Computed values

Task: estimate the r²SCAN-L result for PdSiTi (P6_3mc, no. 186).
Answer: density of states within about 0.2 eV of the Fermi level 0.385 states/eV per atom

Q: What does HSE06 give for Ga4N3P (P3m1, no. 156)?
A: The density of states within about 0.2 eV of the Fermi level is 0.038 states/eV per atom.

Task: estimate the r2SCAN result for Ge2Hf2NbTa (Immm, no. 71) (+3% shear deformation between [001] and [010]).
Answer: density of states within about 0.2 eV of the Fermi level 0.409 states/eV per atom, energy relative to the unstrained cell 4.260 meV/atom and shear stress 2.486 GPa

Task: estimate the PBEsol result for CuInO6Si2 (R32, no. 155).
Answer: density of states within about 0.2 eV of the Fermi level 0.446 states/eV per atom

Q: What does r2SCAN give for CPSc2 (R-3m, no. 166)?
A: The density of states within about 0.2 eV of the Fermi level is 0.286 states/eV per atom, the mean Fermi velocity is 6.613 10⁵ m/s, the Drude plasma energy (mean over directions) is 4.855 eV, the Drude plasma energy (in the basal plane) is 5.826 eV, the resistivity times mean free path, ρλ (mean over directions) is 15.34 10⁻¹⁶ Ω m² and the resistivity times mean free path, ρλ (in the basal plane) is 10.89 10⁻¹⁶ Ω m².

Q: What does HSE06 give for C2CuLiV4 (P-6m2, no. 187) (in the unit cell of V4AuCuC2)?
A: The density of states within about 0.2 eV of the Fermi level is 0.575 states/eV per atom.

Task: estimate the HSE06 result for B19 AuTi martensite ((100) plane strained biaxially by -1%).
Answer: density of states within about 0.2 eV of the Fermi level 0.503 states/eV per atom, spin polarisation near the Fermi level -16.33 %, largest spin moment on one atom 1.109 μB, energy relative to the unstrained cell 3.116 meV/atom and mean in-plane stress, positive in tension -3.103 GPa
When unstrained AuTi (orthorhombic Pmma) is measured, the ordered moment is 0.15 μB (for Ti, neutron diffraction).

Q: What does PBEsol+SOC give for Cu3Ni2Pt (P-6m2, no. 187)?
A: The density of states within about 0.2 eV of the Fermi level is 0.781 states/eV per atom.